DFT results

With DFT-r2SCAN, we obtain for Al2MnTe4 [#121] (shear strain of +2.25% between the [001] and [110] directions) a net magnetization of 0.00 μB/atom. Calculations on Hf3TeSe2H3I3 [Cm] with DFT-r2SCAN (remark: doubtful) yield a conduction-band effective mass of 0.63 m_e. With DFT-HSE06, we obtain for CdCu2SiS4 [Pmn21] (on the lattice of MnCu2SiS4) a calculated band-gap energy of 2.46 eV. Experiment gives unstrained CdCu2SiS4 (orthorhombic, Pmn21) a band gap of 2.45 eV. With DFT (LDA), we obtain for CdZn4Se2Te3 [R3m] (+2% uniaxial strain along [1-100]) a calculated band-gap energy of 0.00 eV. Calculations on Zn2TiSnO6 [R3] with WC yield a calculated band-gap energy of 2.61 eV. With DFT-HSE06, we obtain for MnTi4Hf [#12] (biaxial ε∥ = -2.4%, (001) plane) an atomic volume of 16.1 A^3/atom. With DFT-HSE06, we obtain for In2AuCu5 [#139] a density of states within about 0.2 eV of the Fermi energy of 0.245 states/eV per atom. With sX-LDA, we obtain for CaKBN2 [#119] a calculated band-gap energy of 1.82 eV. Calculations on ScCaS2 [#194] with DFT-PBEsol yield an elastic constant C33 of 155.0 GPa, an elastic constant C44 of 58.23 GPa, a Hill-averaged Poisson ratio of 0.235, an isotropic aggregate VP of 6.884 km/s, a polycrystalline transverse sound velocity of 4.051 km/s and a Debye characteristic temperature from elastic data of 497.8 K. With DFT-HSE06, we obtain for K2Cd2OSe2 [C2/m] (-3% biaxial strain in the (010) plane) (remark: without LO-TO splitting) a top zone-centre optical mode of 612 cm-1. Calculations on Zn2SiO4 [I-42m] (+1% uniaxial strain along [001]) with mBEEF yield an atomic volume of 12.6 A^3/atom. Experimentally, unstrained Zn2SiO4 (R-3) has a volume of 12.46 Å³/atom (diffraction). With DFT-PBEsol, we obtain for K2Cd2STe2 [C2/m] an atomic volume of 32.5 A^3/atom. With N12, we obtain for Sn3Te4 [#166] a calculated band-gap energy of 0.00 eV. Calculations on CoZrMg [#63] with PET-OMat-S (machine-learned potential) yield an atomic volume of 18.6 A^3/atom. With PET-OMat-S (machine-learned potential), we obtain for ZnLi2SiS2Te2 [#5] (remark: without LO-TO splitting) a top zone-centre optical mode of 485 cm-1. With rev-vdW-DF2, we obtain for 2H-WS2 [P63/mmc] (at 1.5 GPa) an atomic volume of 17.5 A^3/atom. Experiment gives WS2 (P63/mmc) at ambient pressure a volume of 17.68 Å³/atom (diffraction).